Formula & Symmetry & Case & Functional & Remark & Result & lab value \\
\hline
Sc$_3$ZrN & P$\bar{3}$m1, No. 164 & - & DFT-r2SCAN & - & ρ$_{calc}$ 4.19 g/cm3; E$_{hull}$ (compound itself excluded from the hull) 26 meV per atom; atomisation energy per atom 5.37 eV per atom; density of states at the Fermi level 0.55 per eV per atom & - \\
Al$_2$Ti$_2$O$_7$ & P1, No. 1 & - & DFT-r2SCAN & - & atomic volume 10.4 Å³/atom & - \\
BaSiBi$_2$ & P$\bar{1}$, No. 2 & - & DFT-r2SCAN & the magnetic order is undecided & magnetization M 0.01 μ_B/atom & - \\
MoNi$_4$P & Pnma, No. 62 & - & DFT-r2SCAN & - & magnetization M 0.00 μ_B/atom & - \\
γ-Fe$_2$WO$_6$ & - & - & r2SCAN+U & - & ΔH$_f$ -1.91 eV per atom & - \\
(N$_3$S$_4$)(NO$_3$) & P2$_1$/c, No. 14 & - & rev-vdW-DF2 & - & magnetization M 0.00 μ_B/atom & - \\
GdIn3O6 & R3 & - & DFT-r2SCAN & - & calculated E$_{gap}$ 2.40 eV & - \\
TiTaCr & C2/m, No. 12 & non-spin-polarized & DFT-r2SCAN & - & ΔH$_f$ 0.10 eV per atom & - \\
Ba$_2$NiPdO$_5$ & C2/c, No. 15 & - & r2SCAN+U & - & calculated minimum direct energy gap 1.24 eV & - \\
SrAg2As2O7 & C2 & - & DFT-r2SCAN & - & ΔH$_f$ -1.48 eV per atom & - \\
Mn$_3$CuPo$_4$ & I$\bar{4}$2m, No. 121 & (102)-oriented surface, non-spin-polarized & DFT-r2SCAN & - & surface energy per unit area 0.32 J m-2 & - \\
FeInO$_3$ & R3m, No. 160 & - & r2SCAN+U & - & compression modulus 187 GPa & - \\
CoBe$_3$O & P$\bar{4}$m2, No. 115 & - & DFT-PBEsol & - & ΔH$_f$ -1.15 eV per atom & - \\
Lu$_2$In$_3$P$_5$ & Cmc2$_1$, No. 36 & - & r2SCAN+rVV10 & - & magnetization M 0.00 μ_B/atom & - \\
iron(II) selenide & I$\bar{4}$m2, No. 119 & - & DFT-r2SCAN & - & atomic volume 22.4 Å³/atom & FeSe (P4/nmm): volume = 19.68 Å³/atom (293 K, diffraction) \\
Sn$_2$Ge & C2/m, No. 12 & - & DFT-r2SCAN & - & modulus of rigidity 31 GPa; elastic modulus (E) 78 GPa & - \\
ThFe$_2$SnC & Cmcm, No. 63 & - & DFT-r2SCAN & - & compression modulus 122 GPa & - \\
BeB$_2$O$_4$ & I$\bar{4}$, No. 82 & - & DFT-r2SCAN & - & ρ$_{calc}$ 3.25 g/cm3; E$_{hull}$ (compound itself excluded from the hull) 62 meV per atom; atomisation energy per atom 6.58 eV per atom & - \\
Tl2Hg3Te4 & C2/c & - & r2SCAN+rVV10 & - & modulus of rigidity 13 GPa; elastic modulus (E) 32 GPa & - \\
rhombohedral MnTi₁₅C₈ & No. 160 & j: 0.89, double counting: fixed, bands: r2scan, kelvin: 600 & r2SCAN+DMFT at 600 K with J = 0.89 eV and a fixed double counting, paramagnetic & - & DMFT spectral gap in the paramagnetic state 0.0 eV; mass enhancement m*/m from DFT+DMFT 1.34; largest long-lived local moment along one axis in paramagnetic DMFT 1.08 Bohr magnetons; largest single-axis instantaneous local moment from dynamical mean-field theory 2.29 Bohr magnetons & - \\
LaYb2N3 & R-3m & - & DFT-r2SCAN & - & ΔH$_f$ -1.51 eV per atom & - \\
Mn$_2$FeS$_3$ & I4/mmm, No. 139 & (105)-oriented surface & DFT-r2SCAN & perhaps lowered by a distortion & surface energy per unit area 0.82 J m-2 & - \\
NiIn$_3$O$_6$ & R3, No. 146 & - & r2SCAN+U & - & ρ$_{calc}$ 7.01 g/cm3; E$_{hull}$ (compound itself excluded from the hull) 93 meV per atom & - \\
Pd2InF7 & P2/m & - & DFT-r2SCAN & - & magnetization M 0.00 μ_B/atom & - \\